At the GGA-PBE level, a (11-20) film of indium nitride (InN) (ca. 7 Å thick) shows a calculated E_gap of 0.5 eV.

Experimentally, bulk MgSiN2 (wurtzite-type superstructure, orthorhombic, Pna21) has a band gap of 5.6 eV (powder, X-ray absorption and emission spectroscopy). At the HSE level, the (010) surface of orthorhombic MgSiN2 [Pna21] (9.7 Å film) shows a calculated E_gap of 4.1 eV.

According to GGA-PBEsol, Pt₂GeSi [No. 11] has a calculated E_gap of 0.0 eV.

At the GGA-PBEsol level, the (100) surface of In5N2P3 [Imm2] (7.8 Å film) shows a calculated E_gap of 0.9 eV.

According to GGA-PBE, the (100) surface of TiVGeSi3 [C2] (4.2 Å film) has a calculated E_gap of 0.0 eV.

When AgBr (Fm-3m) is measured, the band gap is 2.68 eV (4.2 K, analysis of the indirect optical absorption edge). At the HSE level, bromargyrite (silver bromide) shows a calculated E_gap of 2.0 eV.

According to HSE06@PBE, ZnCd₃Se₃S [No. 6] has a calculated E_gap of 1.5 eV.

According to HSE, Ni₂Rb₃KO₄ [No. 38] has a calculated E_gap of 3.8 eV.